Compound, Symmetry, Case, Theory, Remark, Result, measured
Fe7B3 (iron boride), "P63mc, #186", -, r²SCAN, -, atomic volume 10 Å³/atom, -
PrAcN2, Pna21, temperature: 1200, PET-OMat corrected by r2SCAN, -, mean linear thermal expansion coefficient from 300 to 1200 K by molecular dynamics with a DFT-corrected potential -0.4 10⁻⁶/K; magnitude of the average coefficient of linear thermal expansion between 300 and 1200 K 0.4 10⁻⁶/K, -
ordered Hf1.5Zr1.5N4, "R-3m, #166", -, r2SCAN+rVV10, -, formation energy per atom -1.9 eV/atom, -
monoclinic sodium antimony disulfide, -, -, DD-RSH-CAM with spin-orbit coupling, -, calculated band gap Eg 1.7 eV, "optical gap = 1.73 eV (at room temperature, by diffuse reflectance, on a powder)"
Na3Fe4O8 (sodium iron oxide), "R-3m, #166", -, r2SCAN+U, the magnetic order is undecided, max. atomic moment 4.01 μB; magnetisation μ0M 0.76 T; unsigned degree of spin polarisation at EF 100 %; min(E_non-FM) − EFM -17 meV per magnetic atom, -
intermetallic LaMnNi4, "P6222, #180", -, r²SCAN, the magnetic order is undecided, net magnetic moment μ 0.3 μB/atom, -
NOCl2, "P21, #4", -, r2SCAN+D3, -, net magnetic moment μ 0.0 μB/atom, -
AgTaCl6 (silver tantalum chloride), "R3, #146", -, r2SCAN+rVV10, -, theoretical density 4.13 g/cc; cohesive energy 3.82 eV/atom, -
intermetallic Nb5PtAuBe, "Fmmm, #69", -, PBE, -, net magnetic moment μ 0.0 μB/atom, -
Gd5Cr3O12 (gadolinium chromium oxide), "P-1, #2", -, r2SCAN+U, -, formation energy per atom -3.3 eV/atom, -
Rb2Pt3Te4 (rubidium platinum telluride), "Fddd, #70", -, r2SCAN+rVV10, -, atomic volume 31 Å³/atom, -
Li3YSb2, P-3m1, -, r²SCAN, -, calculated band gap Eg 0.1 eV, -